DFT results

- In2Ga3AlP6 (P3m1), neutral In-on-P antisite (site 5 of 6), 36-atom cell, from the pure elements: PET-OMat-S (machine-learned potential) ΔEf 3.39 eV
- Co2NiPtSi8 (I4/mmm): SCAN (remark: doubtful: it includes the strain energy of another functional's geometry) formation energy -0.47 eV per atom
- ZrCoNiSi2(100) surface (I-4m2), 5.6 Å film: DFT (PBEsol) magnetization M 0.06 Bohr magnetons per atom
- PtAuSn8(010) surface (C222), 11.8 Å film: SevenNet-0 (machine-learned potential) surface energy 0.17 J/m^2
- MgPb(100) surface (Pmma), 8.0 Å film: EAM (force field) surface energy 0.42 J/m^2
- Pb3SnI8 (P2/m), two-dimensional structure, 1 layer: DFT-LDA ionization energy 6.23 eV
- In2Ga2P3Bi(010) surface (Cm), 4.1 Å film: DFT (PBEsol) ionization energy 5.07 eV
- Li2AgNbS4 (P-42m), Br-on-S substitution, 12.5% Br: r2SCAN meta-GGA calculated maximum gap around the Fermi energy 1.642 eV, calculated energy separation between the highest filled and lowest empty states 0.634 eV
- A-type Lu2O3 (P-3m1), (0001) surface, 11.4 Å film: DFT (PBE) (remark: doubtful: it includes the strain energy of another functional's geometry) surface energy 0.61 J/m^2
- KInTe2 (I4/mcm), Pb-on-In substitution, 1 in 8: r2SCAN meta-GGA (remark: doubtful: the moment doesn't fit the electron count, so bands are partly filled on this k-mesh) total spin magnetic moment of the cell 0.545 Bohr magnetons, largest local magnetic moment (spin contribution) 0.063 Bohr magnetons
- GeP (C2/m), two-dimensional structure, 1 layer: PBE+D3 directionally averaged hole effective mass (harmonic mean) 0.557 m_0
- FeRh, (110)-oriented slab, about 10 Å thick, with In for the outermost Fe: DFT-LDA magnetization M 1.28 Bohr magnetons per atom
- PdNiGeSi(001) surface (P21), 11.1 Å film: r2SCAN+rVV10 work function φ 4.61 eV
- IrSn2(111) surface (Fm-3m), 11.0 Å film: MACE-MPA-0 (machine-learned potential) surface energy 0.72 J/m^2
- Mg2Zn3S5(11-20) surface (R3m), 5.8 Å film: DFT (PBEsol) surface energy 0.57 J/m^2
- FeCo4(001) surface (C2/m), 15.8 Å film: DFT (PBEsol) surface energy 2.91 J/m^2
- HfTi2V2N5(001) surface (Immm), 22.4 Å film: DFT (PBEsol) density of states within about 0.2 eV of the Fermi energy 0.633 states/eV per atom
- SnSi2C3 (Imm2), two-dimensional structure, 1 layer: DFT-LDA (remark: doubtful) work function φ 5.11 eV
- Y4AsPSe3 (P-6m2): PET-MAD-S 1.6 (machine-learned potential) (remark: doubtful: the cell and its end members may not have kept one structure) excess enthalpy over a mechanical mixture of P-6m2 Y4As2Se3 and P-6m2 Y4P2Se3 -8.278 meV per atom
- B2NP(11-20) surface (R3m), 5.8 Å film: DFT (PBE) calculated smallest direct gap 1.182 eV
- PtNi2(001) surface (Immm), 11.6 Å film: DFT (PBE) density of states within about 0.2 eV of the Fermi energy 1.625 states/eV per atom, spin polarisation near the Fermi level -72.28 %, largest local magnetic moment (spin contribution) 0.832 Bohr magnetons
- NbNi3 (Pmmn): DFT (PBE) volume 12.4 Å³/atom [experiment: volume 12.44 Å³/atom (diffraction)]
- Ga4As3P (P-43m): HSE06@PBE calculated band gap 1.60 eV [experiment: Ga4As3P (alloy, F-43m): band gap 1.72 eV (film, photoluminescence)]
- Ti2HfMoC4 (P2/m), neutral antisite Hf on the Mo sublattice, 32-atom cell, from the pure elements: DFT (PBEsol) (remark: doubtful: it includes the strain energy of another functional's geometry) ΔEf -1.76 eV